First-principles data

## BaCu$_{2}$Ir (space group R-3m)
r²SCAN results
density: 8.793 g/cm³
mean distance to the nearest neighbour: 2.625 Å
lattice constant a: 4.298 Å
lattice constant c: 16.17 Å
mean distance from the Ir site to its 6 nearest neighbours: 2.500 Å

## MgFeCl6 (space group R-3), spins alternating (10-11) planes
r²SCAN results
remark: doubtful: it includes the strain energy of another functional's geometry
energy relative to the ferromagnetic start: -12.53 meV per Fe atom

## Ba$_{2}$BrFN$_{6}$ (space group Pm)
HSE results
formation energy: -1.07 eV per atom

## Al$_{2}$Au$_{3}$GaZn$_{3}$Zr$_{3}$ (space group P-1)
r²SCAN results
volume: 17.3 Å³ per atom

## B$_{2}$Mn$_{5}$ (space group C2/c), +3% uniaxial strain along [010]
GGA-PBEsol results
volume: 9.2 Å³ per atom

## HfTe (space group P63/mmc)
r²SCAN results
density: 10.93 g/cm³
mean distance to the nearest neighbour: 2.903 Å
lattice constant a: 3.692 Å
lattice constant c: 7.883 Å
mean distance from the Hf site to its 6 nearest neighbours: 2.903 Å

## BrHgI (space group Cmc2$_{1}$), at 4 GPa
r²SCAN+D3(BJ) results
median energy of the optical transitions: 5.046 eV

## Ag$_{4}$SrZn (space group P-6m2)
r²SCAN+SOC results
volume: 21.1 Å³ per atom

## C2H6N10O2 (space group P-1), at 2 GPa
HSE06+D3(BJ) results
lowest optical phonon at the zone centre (negative if imaginary): 68.85 cm⁻¹

## B$_{4}$Rh$_{2}$Ta (space group Immm), on the lattice of TaCo2B4
GGA-PBEsol results
calculated band gap: 0.00 eV

## Al$_{5}$B$_{2}$N$_{8}$Sc (space group P3m1)
LAK results
electron effective mass: 0.93 electron masses

## MnZn (space group P4/mmm)
MACE-MPA-0 (machine-learned potential) results
shear modulus (Hill average): 56.58 GPa
Young's modulus (Hill average): 143.6 GPa
elastic constant C11: 177.3 GPa
elastic constant C12: 42.78 GPa
elastic constant C13: 91.58 GPa
elastic constant C33: 126.2 GPa

## Ga$_{2}$NP (space group R3m), at 8 GPa
GGA-PBEsol results
calculated band gap: 0.00 eV

## Pt$_{2}$Se$_{5}$Te$_{3}$V$_{2}$ (space group P3m1), spins alternating (0001) planes
DFT-LDA results
magnetic moment: 0.00 μB per atom

## C$_{14}$H$_{10}$Br$_{2}$ (space group P2$_{1}$/c)
DFT-LDA results
calculated smallest direct gap: 3.314 eV

## Ca$_{3}$O$_{6}$W (space group Fm-3m)
GGA-PBEsol results
volume: 13.6 Å³ per atom
lab value: Ca3O6W (P21/c): volume = 12.91 Å³/atom (diffraction)